How well do first-principles methods describe Hf5Sn3 (P63/mcm)?

Lattice constant a. Calculations give 8.378 Å with r2SCAN+rVV10, 8.409 Å with PBE0, 8.558 Å with BLYP, 8.393 Å with r2SCAN+D4, 8.343 Å with HSEsol, 8.445 Å with DFT (PBE), 8.272 Å with DFT-LDA, 8.387 Å with HSE06 hybrid DFT, 8.371 Å with r2SCAN+D3, 8.506 Å with LAK, 8.344 Å with DFT (PBEsol), 8.388 Å with rev-vdW-DF2, 8.403 Å with r2SCAN meta-GGA and 8.351 Å with vdW-DF-cx. Experiment gives 8.366 Å (powder X-ray diffraction), 8.333 Å (X-ray powder diffraction), 8.391 Å (diffraction) and 8.39 Å (Mn5Si3 type).

Volume. Calculations give 21.72 Å³/atom with HSE06 hybrid DFT, 21.59 Å³/atom with r2SCAN+rVV10, 21.83 Å³/atom with PBE0, 21.7 Å³/atom with r2SCAN0, 22.11 Å³/atom with DFT (PBE), 21.76 Å³/atom with r2SCANh, 22.09 Å³/atom with PET-OMat (a learned potential that was trained on PBE), at its own relaxed structure and not DFT's, 21.71 Å³/atom with r2SCAN+D4, 23.03 Å³/atom with BLYP, 21.3 Å³/atom with DFT (PBEsol), 21.82 Å³/atom with r2SCAN meta-GGA, 21.76 Å³/atom with PET-OMATPES (a learned potential that was trained on r2SCAN), at its own relaxed structure and not DFT's, 20.74 Å³/atom with DFT-LDA and 21.64 Å³/atom with rev-vdW-DF2. In the lab it is 22.19 Å³/atom (diffraction) and 21.79 Å³/atom (diffraction).

Lattice constant c. Calculations give 5.705 Å with PBE0, 5.693 Å with r2SCAN+D4, 5.599 Å with DFT-LDA, 5.652 Å with DFT (PBEsol), 5.677 Å with vdW-DF3-opt2, 5.662 Å with OFR2, 5.766 Å with B3LYP, 5.782 Å with LAK, 5.727 Å with DFT (PBE), 5.709 Å with optB88-vdW, 5.617 Å with HSE06+D3, 5.682 Å with rev-vdW-DF2, 5.705 Å with r2SCAN meta-GGA and 5.705 Å with HSE06 hybrid DFT. In the lab it is 5.737 Å (diffraction), 5.823 Å (diffraction) and 5.708 Å (powder X-ray diffraction).